DFT results

alpha-V2O5 (Pmmn) by r²SCANh → computed min. direct gap 3.210 eV; vs lab value: smallest direct gap = 2.3 eV (powder, diffuse reflectance)
scandium tantalate (P-4m2), on the lattice of YTaO4 by GW (G₀W₀@PBE) → computed min. direct gap 3.903 eV
titanium dioxide (P3_221) by HSEsol → computed min. direct gap 4.975 eV; vs lab value: TiO2 (anatase, I41/amd): smallest direct gap = 3.98 eV (experiment quoted from earlier work)
wurtzite CuCl (P63mc) by revPBE → computed min. direct gap 0.587 eV; vs lab value: CuCl (F-43m): band gap = 3.5 eV (direct)
gallium nitride (P-6m2) by B3LYP → computed min. direct gap 3.196 eV; vs lab value: GaN (hexagonal, P63mc): band gap = 3.45 eV
Cd2SSe (P-4m2) by AM05 → computed min. direct gap 0.938 eV
CdSe5Zn4 (I-4m2) by LDA → computed min. direct gap 0.949 eV; vs lab value: Cd0.2Zn0.8Se (alloy, zincblende, F-43m): band gap = 2.37 eV (film, 300 K, spectroscopic ellipsometry)
cubic CaTiO3 (Pm-3m), +2% biaxial strain in the (001) plane, other dimensions held by GW (G₀W₀@PBE) → computed min. direct gap 3.645 eV; vs lab value: unstrained CaTiO3 (orthorhombic perovskite, Pnma): smallest direct gap = 3.5 eV (Gamma-Gamma, approximate)
O2-LiCoO2 (P63mc) by LDA → computed min. direct gap 0.832 eV
C2SiZr (R3m) by GW (G₀W₀@PBEsol) → computed min. direct gap 1.426 eV
AlN2Sc (P3m1) by BLYP → computed min. direct gap 3.183 eV
wurtzite AlN (P63mc), +1% uniaxial strain along [11-20] by B3PW91 → computed min. direct gap 5.975 eV; vs lab value: unstrained AlN (2H, P63mc): band gap = 6.2 eV (direct)